Simulation summary

In3Ga2 in C2/m was studied in MACE-MPA-0 (machine-learned potential) (remark: doubtful), where its E_f equals 0.0 eV/atom. As measured, SiC (F-43m) has a formation enthalpy of -62.7 kJ/mol, or -0.325 eV/atom (3C, 298 K). zinc-blende silicon carbide was studied in SevenNet-0+D3(BJ) (machine-learned potential), where its E_f equals -0.3 eV/atom. Measurements on SrTiO3 (Pm-3m) find a formation enthalpy of -1653 kJ/mol (perovskite, galvanic cell measurements). cubic SrTiO3 in Pm-3m was studied in DFT-PBE (remark: doubtful: it includes the strain energy of another functional's geometry), where its E_f equals -3.1 eV/atom. Within revPBE, Ag2In in P6_3/mmc is found to have an E_f of 0.0 eV/atom. KScSn2O6 in Pmm2 was studied in DFT-PBE, where its E_f equals -2.0 eV/atom. Within DFT-PBEsol, Cr6C5 in C2/m is found to have an E_f of -0.1 eV/atom. Tl6AsSbO6 in Cm was studied in DFT-PBE, where its E_f equals -0.8 eV/atom. MgFe2B2 in I4/mmm was studied in PET-OMat-S (machine-learned potential) (remark: not the ground state), where its E_f equals -0.2 eV/atom. Within AM05, Hf3V3Al6C10 in P-3m1 (remark: doubtful: it includes the strain energy of another functional's geometry) is found to have an E_f of -0.4 eV/atom. Al3GaP4 in P-43m was studied in DFT-PBEsol, where its E_f equals -0.5 eV/atom. Nb3SnS8 in P-4m2 was studied in PET-OMat-S (machine-learned potential), where its E_f equals -0.5 eV/atom. Within DFT-PBE, TiTaCoAl5 in P4/mmm is found to have an E_f of -0.2 eV/atom. In experiments on MgO (Fm-3m), the formation enthalpy is -143.84 kcal/mol (fcc, 298 K). magnesia was studied in DFT-r2SCAN (remark: doubtful: it includes the strain energy of another functional's geometry), where its E_f equals -3.0 eV/atom. When Cu2NiSn (alloy, Fm-3m) is measured, the formation enthalpy is -56.39 kJ/mol (298 K, tin solution drop calorimetry). Cu2NiSn in Pm was studied in PET-OMat-S (machine-learned potential), where its E_f equals -0.1 eV/atom. Within DFT-PBE, YSc2N3 in C2/m is found to have an E_f of -1.8 eV/atom. PbGeSi2O8 in P3m1 was studied in DFT-r2SCAN, where its E_f equals -2.0 eV/atom. Within DFT-PBEsol, Ga2PAs in Ima2 is found to have an E_f of -0.4 eV/atom. HgZnSSe in P3m1 was studied in DFT-PBEsol, where its E_f equals -0.4 eV/atom. Within MACE-MPA-0 (machine-learned potential), ErZn5 in P6/mmm is found to have an E_f of -0.3 eV/atom. Within DFT-r2SCAN, SnPS3 in Pc (remark: doubtful: it includes the strain energy of another functional's geometry) is found to have an E_f of -0.4 eV/atom. Sr2ZrHfO6 in I4/m was studied in DFT-PBE, where its E_f equals -3.4 eV/atom. PbZnSeTe in Fmmm was studied in DFT-PBEsol, where its E_f equals 0.0 eV/atom. TaNb3C2N2 in Pm was studied in DFT-PBE (remark: doubtful: it includes the strain energy of another functional's geometry), where its E_f equals -0.7 eV/atom. Within PET-OMAD-S+D3(BJ) (machine-learned potential), In4Se3S in P-6m2 is found to have an E_f of -0.5 eV/atom. W3MoSe8 in P-6m2 was studied in rVV10, where its E_f equals -0.5 eV/atom. Within SevenNet-l3i5+D3(BJ) (machine-learned potential), Cd2AsBr in R3m is found to have an E_f of -0.3 eV/atom. Within PET-OMat-S (machine-learned potential), TiBrCl in P4/nmm is found to have an E_f of -1.1 eV/atom. LiCuHgI4 in P222 was studied in DFT-PBE, where its E_f equals -0.7 eV/atom. Li2IrOsO6 in R-3 was studied in DFT-PBE, where its E_f equals -1.3 eV/atom. Within vdW-DF-C09, SbNbBi2Cl2 in P3m1 (remark: doubtful: it includes the strain energy of another functional's geometry) is found to have an E_f of -0.5 eV/atom. Pb2AsNbO6 in Pmm2 was studied in WC (remark: doubtful: it includes the strain energy of another functional's geometry), where its E_f equals -1.8 eV/atom. Within DFT-PBEsol, TiNbAlC in P-6m2 is found to have an E_f of -0.7 eV/atom.